Calculated properties

At the vdW-DF3-opt1 level, NiCuTe [F4̄3m] shows a mean atomic volume of 17 Å3/atom.
According to PET-MAD-S 1.6 (machine-learned potential), phi-AgIn₂ [I4/mcm] has a mean atomic volume of 23 Å3/atom. In experiments on it, the volume is 22.17 Å³/atom (diffraction).
According to LDA, AlBiO₃ [C2/m] has a computed band-gap energy of 2.6 eV.
At the GGA-PBEsol level, MgZnO2 [Cmmm] (-1.5% biaxial strain in the (001) plane) (remark: without LO-TO splitting) shows a highest-frequency Γ mode without LO–TO splitting of 608 cm⁻¹.